DFT results

crystal & space group & case & functional & remark & static k value & observed \\
\hline
tetragonal CuCsC2 & P42/mmc, #131 & -0.75% uniaxial strain along [110] & DFT-r2SCAN & - & 6.7 & - \\
CaGa2O4 & P21/m & on the lattice of CaAl2O4 & DFT-PBEsol & - & 11.1 & unstrained CaGa2O4 (phase not stated): static permittivity = 10.6 (ceramic, at microwave frequency, sintered at 1275 C) \\
Sr2SeTe & R-3m & - & DFT-PBEsol & - & 11.7 & - \\
rhombohedral LaNaS2 & R-3m, #166 & - & DFT-PBEsol & - & 14.4 & - \\
rhombohedral SnCdO3 & R3c, #161 & - & DFT-PBEsol & doubtful & 16.3 & - \\
orthorhombic Zn3Cd2S2Se3 & Imm2, #44 & +1.5% biaxial strain in the (001) plane & DFT-PBEsol & doubtful & 10.6 & - \\
trigonal Zn2KCsP2 & P-3m1, #164 & - & DFT-PBEsol & doubtful & 12.9 & - \\
monoclinic Li3BrICl & Cc, #9 & - & DFT-r2SCAN & - & 4.9 & - \\
monoclinic GaBiO3 & Cm, #8 & at 3 GPa & DFT-r2SCAN & doubtful: two programs disagree under PBEsol & 48.8 & - \\
Ba2Sc2O5 & P4/mmm & - & r2SCAN+D3(BJ) & - & 24.5 & - \\
Mg2Cd3ZnSe6 & P-4m2 & - & DFT-PBEsol & doubtful & 9.5 & - \\
trigonal Pt3Ti3Ge2Si & P3m1, #156 & - & DFT-PBEsol & - & 23.7 & - \\
monoclinic Ag2KCsO4 & C2, #5 & - & DFT-PBEsol & - & 6.9 & - \\
triclinic Al2Ga2Ba2Se5S3 & P1, #1 & - & DFT-r2SCAN & - & 8.6 & - \\
triclinic Ga2ZnSeSTe2 & P1, #1 & -3% biaxial strain in the (100) plane, other dimensions held & DFT-r2SCAN & - & 10.7 & - \\
tetragonal Al2AsSb & P-4m2, #115 & - & GAM & doubtful & 13.2 & - \\
orthorhombic MgSiN2 & Pna21, #33 & +1.6% biaxial strain in the (001) plane, other dimensions held & DFT-r2SCAN & - & 8.8 & unstrained MgSiN2 (Pna21): static permittivity = 10 (powder) \\
tetragonal Mg2Cd3SeTe4 & I-4m2, #119 & - & DFT-r2SCAN & - & 9.2 & - \\
GaAlP2 & Cm & on the lattice of GaAlAs2 & DFT-PBEsol & doubtful & 12.8 & - \\
orthorhombic LiNaTe & Pnma, #62 & - & DFT-PBEsol & - & 10.8 & - \\
monoclinic Zn3Sr2BaO6 & C2, #5 & - & DFT-r2SCAN & - & 12.4 & - \\
cubic BSbO4 & F-43m, #216 & - & DFT-PBEsol & - & 6.5 & - \\
tetragonal ZnSiN2 & I-42d, #122 & +1% biaxial strain in the (110) plane & DFT-r2SCAN & - & 9.4 & - \\
CaSnO3 & Cmcm & -2% uniaxial strain along [100] & DFT-r2SCAN & - & 12.2 & unstrained CaSnO3 (perovskite, Pnma): static permittivity = 14 (ceramic, 293 K, at 1 MHz) \\